* rubidium tantalum copper phosphide (Rb$_5$TaCu$_2$P$_4$) (P-1): r2SCAN meta-GGA theoretical E$_g$ (direct) 1.10 eV
* SrSiH6 (R-3): r²SCAN+rVV10 theoretical E$_g$ (direct) 3.55 eV
* gamma′-vanadium pentoxide: HSE06 hybrid DFT theoretical E$_g$ (direct) 3.14 eV [measured: V2O5 (Pmmn): smallest direct gap 2.3 eV (powder, diffuse reflectance)]
* Cs-Sn-Bi compound Cs$_2$SnBi$_2$ (Ibam): HSE06 hybrid DFT theoretical E$_g$ (direct) 1.15 eV
* TiWB$_2$O$_8$ (I-4): HSE06 hybrid DFT theoretical E$_g$ (direct) 3.47 eV, theoretical E$_g$ (with SOC) 3.34 eV
* NaSrSCl (P4/mmm): HSE06 hybrid DFT theoretical E$_g$ (direct) 4.04 eV
* potassium thorium vanadium oxide (KTh$_2$V$_3$O$_{12}$) (C2/c): HSE06 hybrid DFT theoretical E$_g$ (direct) 4.99 eV
* hexagonal barium pyrophosphate: r2SCAN meta-GGA theoretical E$_g$ (direct) 5.17 eV
* sodium bifluoride (Pnnm): HSE06 hybrid DFT theoretical E$_g$ (direct) 9.32 eV, ρ$_{calc}$ 2.28 g/cm^3, signed distance to the hull of all other phases (positive above) -30 meV atom⁻¹ [measured: NaHF2 (R-3m): density 2.14 g/cm³]
* lithium beryllium aluminum fluoride (LiBeAlF$_6$) (P1): HSE06 hybrid DFT theoretical E$_g$ (direct) 9.67 eV
* sodium tin bromide (R3c): r²SCAN+rVV10 theoretical E$_g$ (direct) 2.72 eV
* LiAtCl$_6$ (R-3): r²SCAN+rVV10 theoretical E$_g$ (direct) 3.13 eV
* potassium tin vanadium oxide (KSnVO$_4$) (Cmcm): HSE06 hybrid DFT theoretical E$_g$ (direct) 3.11 eV
* calcium tungsten nitride (CaWN$_3$) (C2/m): HSE06 hybrid DFT theoretical E$_g$ (direct) 1.48 eV
* NaBO2 (Cmc21): HSE06 hybrid DFT theoretical E$_g$ (direct) 6.15 eV
* LaHgO$_2$F (Pnma): HSE06 hybrid DFT theoretical E$_g$ (direct) 4.17 eV
* Sr$_2$(BH$_4$)I$_3$ (P3m1): HSE06 hybrid DFT theoretical E$_g$ (direct) 4.46 eV
* CaThF6 (P321): HSE06 hybrid DFT theoretical E$_g$ (direct) 7.82 eV, theoretical E$_g$ (with SOC) 7.76 eV, ρ$_{calc}$ 6.03 g/cm^3, signed distance to the hull of all other phases (positive above) 83 meV atom⁻¹
* potassium tetrafluorozincate (I4/mmm): r2SCAN meta-GGA theoretical E$_g$ (direct) 6.51 eV
* AgBiSeBr$_2$ (Cmcm): HSE06 hybrid DFT theoretical E$_g$ (direct) 1.30 eV
* sodium thallium chromium oxide (NaTlCr$_2$O$_8$) (I-4): HSE06 hybrid DFT theoretical E$_g$ (direct) 1.85 eV
* GeAsTe2I (P3m1): HSE06 hybrid DFT theoretical E$_g$ (direct) 0.97 eV
* potassium phosphide (K$_2$P$_3$) (Fmmm): HSE06 hybrid DFT theoretical E$_g$ (direct) 1.28 eV
* HeCa$_2$Si (Fm-3m): HSE06 hybrid DFT theoretical E$_g$ (direct) 2.43 eV, ρ$_{calc}$ 1.95 g/cm^3